Computed values

## LaNbO₄ (lanthanum niobate) (I4₁/a), (001)-oriented surface, 5.7-Å-thick slab
PBE0@PBE results
computed electronic band gap: 6.96 eV
lab value: bulk LaNbO4 (monoclinic fergusonite, C2/c): band gap = 4.35 eV (powder, UV-vis diffuse reflectance)

## C1 Ge2 Si4 (Cm), Co_Si (site 1 of 8), substituted fraction x = 1/16
GFN1-xTB (tight binding) results
average DOS within approximately ±0.4 eV of the Fermi level: 0.233 states/eV per atom

## W3MoS2Se6 (Pm)
DFT-PBE results
computed largest energy gap near the Fermi level: 0.812 eV
computed ε(lowest unoccupied) − ε(highest occupied): 0.812 eV

## Al3 Se5 Te1 Tl3 (Cm)
PBE+D3(BJ) results
lattice parameter along the a axis: 20.19 Å
cell parameter along the b axis: 3.965 Å
cell parameter along the c axis: 9.488 Å

## Al3 In2 P5 (Imm2), (100)-oriented surface, 8.0-Å-thick slab
DFT-PBE results
E_vac − E_VBM: 5.59 eV

## Ga1 P2 Sb1 (Ima2), (100)-oriented surface, 9.6-Å-thick slab
PBE+D3 results
computed electronic band gap: 0.00 eV

## Al1 B1 Sb2 (R3m), (112̄0)-oriented surface, 8.1-Å-thick slab
DFT-PBE results
E_vac − E_VBM: 4.73 eV

## As1 Nb2 P1 (Imm2), (010)-oriented surface, 6.9-Å-thick slab
DFT-PBE results
average DOS within approximately ±0.2 eV of the Fermi level: 0.599 states/eV per atom